NaMnWO4 (P4122) / r²SCAN / largest atomic spin magnetic moment 4.430 Bohr magnetons
trigonal O9 Sr3 V2 Zn1 (No. 164) / PBE+U / largest atomic spin magnetic moment 0.000 Bohr magnetons
AgMnF3 (Pm-3m) / GGA-PBE (remark: not the ground state) / largest atomic spin magnetic moment 3.943 Bohr magnetons
trigonal Cs1 Fe1 Mo2 O8 (No. 164) / PBE+U / largest atomic spin magnetic moment 4.350 Bohr magnetons
BaFe2P2O8 (P-1), +0.8% uniaxial strain along [010] / GGA-PBE / largest atomic spin magnetic moment 3.585 Bohr magnetons [expt.: unstrained BaFe2P2O8 (R-3): ordered moment = 5 μB (for Fe, powder neutron diffraction)]
cubic Ca1 Ni3 O12 Pt4 (No. 204) / PBE+U / largest atomic spin magnetic moment 1.760 Bohr magnetons
rhombohedral Gd1 Mg3 Ni8 (No. 160) / PBE+U / largest atomic spin magnetic moment 6.920 Bohr magnetons
monoclinic As10 Ca9 Eu1 Mg5 (No. 8) / PBE+U / largest atomic spin magnetic moment 6.740 Bohr magnetons
trigonal Mn1 S2 Zn1 (No. 164) / GGA-PBE (remark: not the ground state) / largest atomic spin magnetic moment 4.289 Bohr magnetons
LaGdO2Se (P3m1) / HSE06 / largest atomic spin magnetic moment 6.855 Bohr magnetons
monoclinic Ag1 Mn3 O12 V4 (No. 12) / PBE+U / largest atomic spin magnetic moment 4.060 Bohr magnetons
2H-barium manganite (No. 194), ε_biax = -1% in the (10-10) plane / GGA-PBEsol (remark: not the ground state) / largest atomic spin magnetic moment 2.671 Bohr magnetons / E_strained − E_unstrained 2.204 meV/atom / mean in-plane stress (negative in compression) -2.384 GPa [expt.: unstrained BaMnO3 (P63/mmc): ordered moment = 1.31 μB (for Mn, 1.7 K, neutron powder diffraction)]
trigonal LaGdO3 (lanthanum gadolinium oxide) (No. 156) / HSE03 / largest atomic spin magnetic moment 6.847 Bohr magnetons
MnCoV2O6 (R3) / PBE+U / largest atomic spin magnetic moment 4.510 Bohr magnetons
trigonal Mg1 Mn2 Te3 (No. 164), using the CdMn2Te3 cell parameters / GGA-PBEsol / largest atomic spin magnetic moment 4.115 Bohr magnetons
hexagonal MnSe (manganese selenide) (No. 194), +1% [0001] uniaxial strain, lateral dimensions fixed / r²SCAN / largest atomic spin magnetic moment 4.228 Bohr magnetons / E_strained − E_unstrained 0.587 meV/atom / σ_uniaxial (tensile > 0) 1.335 GPa
LiMn3Ni4O12 (Im-3) / PBE+U / largest atomic spin magnetic moment 3.870 Bohr magnetons
monoclinic manganese metavanadate, ε_biax = -2% in the (010) plane / GGA-PBEsol / largest atomic spin magnetic moment 4.084 Bohr magnetons / E_strained − E_unstrained 4.770 meV/atom / mean in-plane stress (negative in compression) -3.493 GPa
Sr2YNi3O7 (Pmm2) / r²SCAN / largest atomic spin magnetic moment 1.460 Bohr magnetons
cubic Pb2FeTaO6 (lead iron tantalate) (No. 225), at a pressure of 4 GPa / r²SCAN / largest atomic spin magnetic moment 4.143 Bohr magnetons [expt.: Pb2FeTaO6 (alloy, R3m) at ambient pressure: ordered moment = 3.08 μB (for Fe, 10 K, neutron powder diffraction)]
trigonal H2 Ni1 O2 (No. 156) / SCAN (remark: not the ground state) / largest atomic spin magnetic moment 1.672 Bohr magnetons [expt.: H2 Ni1 O2 (beta, brucite type, P-3m1): ordered moment = 2 μB (powder, for Ni, neutron diffraction)]
rhombohedral Cr1 K1 Se2 (No. 166) / LDA / largest atomic spin magnetic moment 2.916 Bohr magnetons
rhombohedral Co1 Ni2 O6 W1 (No. 146), at a pressure of 2 GPa / PBEsol+U / largest atomic spin magnetic moment 2.643 Bohr magnetons
paraelectric hexagonal yttrium manganite, +2% equibiaxial strain in (10-10), other strain components zero / GGA-PBE / largest atomic spin magnetic moment 3.597 Bohr magnetons [expt.: unstrained YMnO3 (hexagonal ferroelectric, P63cm): ordered moment = 3 μB (for Mn, neutron diffraction)]
tetragonal Al8 Ca1 Ni4 (No. 139) / GGA-PBE / largest atomic spin magnetic moment 0.000 Bohr magnetons
tetragonal Cu1 O6 Pb2 Te1 (No. 87), ε_biax = -1% in the (001) plane / r2SCAN+rVV10 / largest atomic spin magnetic moment 0.683 Bohr magnetons / E_strained − E_unstrained 1.812 meV/atom / mean in-plane stress (negative in compression) -2.283 GPa
rhombohedral Ni3TeO6 (nickel orthotellurate) (No. 146) / r²SCAN / largest atomic spin magnetic moment 1.680 Bohr magnetons [expt.: ordered moment = 1.93 μB (for Ni, 1.5 K, neutron powder diffraction)]
MnPS3, sheet / HSEsol (remark: not the ground state) / largest atomic spin magnetic moment 4.440 Bohr magnetons
rhombohedral Bi1 O6 Sc2 Ti1 (No. 146) / r²SCAN / largest atomic spin magnetic moment 0.479 Bohr magnetons
orthorhombic F10 In1 Mn2 Rb1 (No. 51) / PBE+U / largest atomic spin magnetic moment 3.960 Bohr magnetons
NiO (R-3m) / LDA / largest atomic spin magnetic moment 1.188 Bohr magnetons [expt.: ordered moment = 2 μB (rhombohedral, for Ni, neutron diffraction)]
trigonal Ag1 Ca1 F6 V1 (No. 163) / r²SCAN / largest atomic spin magnetic moment 1.850 Bohr magnetons